Calculated properties

formula  symmetry  case  method  remark  highest zone-center phonon frequency [cm-1]  expt.
LaLuV2O8  I-4m2  -  GGA-PBEsol  without LO-TO splitting  900  -
Li2SnF6  P-31m  on the lattice of Li2PbF6  r²SCAN  without LO-TO splitting  552  -
Sn4SiGe5  R3m  at 1 GPa  GGA-PBEsol  without LO-TO splitting  362  -
K2CdSnBi2  P3m1  -  HSE  without LO-TO splitting  149  -
Cs2Sn2PSb  P3m1  -  GGA-PBEsol  without LO-TO splitting  253  -
wurtzite MgSe  P63mc  -1.5% biaxial strain in the (10-10) plane  BLYP  without LO-TO splitting  290  -
Hf2WIn  P4/mmm  -  HSE  without LO-TO splitting  176  -
Ta2ZrMoP4  P3m1  -  PET-MAD-S 1.6 (machine-learned potential)  without LO-TO splitting  401  -
Ag4Al  Immm  -  EAM (force field)  without LO-TO splitting  236  -
TiPtSi  F-43m  +1% biaxial strain in the (001) plane  r²SCAN  without LO-TO splitting  302  -
Ba2IrO4  I4/mmm  -1% uniaxial strain along [110]  HSE  without LO-TO splitting  602  -
Ca4SeTe3  Cmmm  -  GGA-PBEsol  without LO-TO splitting  239  -
MgCd4SeTe4  Imm2  -  r²SCAN  without LO-TO splitting  266  -
MAX-phase Mo2GaC  -  -  PET-OMat-S (machine-learned potential)  without LO-TO splitting  577  -
Hg4SSe2Te  P-4m2  -  GAM  without LO-TO splitting  191  -
HfPtCu2  P4/mmm  -  HSE  without LO-TO splitting  176  -
MnIr8  I4/mmm  -  GGA-PBEsol  without LO-TO splitting  224  -
Mg2Pd3As  R-3m  -  SevenNet-0 (machine-learned potential)  without LO-TO splitting  257  -
MoPt3  P4/mmm  -  PET-OMAD-S (machine-learned potential)  without LO-TO splitting  235  -
MoRu2Ni  P4/mmm  -  r²SCAN  without LO-TO splitting  222  -
Ti3S3Se2Te  R3  -  HSE06+D3(BJ)  without LO-TO splitting  390  -
Be5Ti  P6/mmm  -  HISS  without LO-TO splitting  797  -
YLiSTe  R-3m  -  r²SCAN  without LO-TO splitting  320  -
SiP  R-3m  at 1.5 GPa  optPBE-vdW  without LO-TO splitting  546  SiP (Cmc21) at ambient pressure: highest zone-centre phonon = 554 cm⁻¹ (polarised Raman)
In3Al2SbAs4  R3m  -  r²SCAN  without LO-TO splitting  361  -
Na2LiSb  F-43m  -  MACE-MPA-0+D3(BJ) (machine-learned potential)  without LO-TO splitting  272  -
Cd6Zn2SSe7  P3m1  -  Stillinger-Weber (force field)  without LO-TO splitting  364  -
Ga3AlN3As  Pm  +1.2% biaxial strain in the (001) plane  SevenNet-0 (machine-learned potential)  without LO-TO splitting  505  -
BeHg3S4  I-42m  -  r²SCAN  without LO-TO splitting  490  -
Cs2AuInH6  Cm  -  r²SCAN  without LO-TO splitting  2088  -
WMo3SSe7  P3m1  at 1.5 GPa  GFN1-xTB (tight binding)  doubtful: it relaxed to a cell whose proportions differ from the given one's by over 8%; without LO-TO splitting  366  -
Ag2ZnGeTe2Se2  P1  -  PET-MAD-S 1.6 (machine-learned potential)  without LO-TO splitting  236  -